How well do first-principles methods describe orthorhombic SnS (Pnma)?

Young's modulus. Calculations give 26.42 GPa with vdW-DF2, 54 GPa with r²SCAN+rVV10, 51.27 GPa with rev-vdW-DF2, 67.2 GPa with DFT-LDA, 44 GPa with r2SCAN meta-GGA and 45.03 GPa with rVV10. In the lab it is 39.6 GPa (ultrasonic pulse echo).

Volume. Calculations give 27.46 Å³/atom with revPBE, 24.56 Å³/atom with r²SCAN+rVV10, 25.67 Å³/atom with PET-OMat-S (machine-learned potential), 22.98 Å³/atom with DFT-LDA, 26.12 Å³/atom with MACE-MPA-0 (a learned potential that was trained on PBE), at its own relaxed structure and not DFT's, 25.32 Å³/atom with PET-MAD (a learned potential that was trained on r²SCAN), at its own relaxed structure and not DFT's, 23.2 Å³/atom with PET-OMAD-S (machine-learned potential), 32.75 Å³/atom with BLYP, 25.52 Å³/atom with r²SCANh, 25.28 Å³/atom with PBE0, 25.63 Å³/atom with GGA-PBE, 25.27 Å³/atom with HSE06 hybrid DFT, 23.41 Å³/atom with GGA-PBEsol and 25.53 Å³/atom with r2SCAN meta-GGA. In the lab it is 24.31 Å³/atom (diffraction), 24.19 Å³/atom (diffraction) and 24.54 Å³/atom (diffraction).

Direct gap. Calculations give 1.49 eV with r²SCAN+D4, 0.92 eV with MS2, 1.37 eV with GW (G0W0 from PBE), 1.69 eV with GW (G0W0 from r²SCAN), 1.60 eV with mBJ, 1.70 eV with BLYP, 1.06 eV with rVV10, 0.68 eV with GGA-PBEsol, 1.95 eV with r²SCANh, 1.08 eV with GGA-PBE, 2.30 eV with PBE0, 1.47 eV with r2SCAN meta-GGA, 0.99 eV with DFT-LDA and 1.42 eV with r²SCAN-L. In the lab it is 1.3 eV (smallest direct gap, orthorhombic, approximate) and 1.39 eV (smallest direct gap, alpha-SnS, orthorhombic Pnma, single crystal, 27 K, spectroscopic ellipsometry).